Calculated properties

Calculations on the (100) surface of K2Na3Cl5 (I4/mmm) (4.2 Å film) with PBE+D3 yield an electron affinity of 1.7 eV.

With PBE, we obtain for the (100) surface of GaAl2PAs2 (I-4m2) (4.0 Å film) an electron affinity of 3.7 eV.

As measured, the (10-10) surface of GaN (P63mc) has an electron affinity of 4.06 eV ((10-10) face, scanning tunnelling spectroscopy in vacuum). Calculations on the (10-10) surface of wurtzite GaN (t_film = 11.2 Å) with SCAN yield an electron affinity of 4.2 eV.

Calculations on the (0 1 0) surface of Zn3SSeTe (#8) (t_film = 8.2 Å) with LDA yield an electron affinity of 4.0 eV.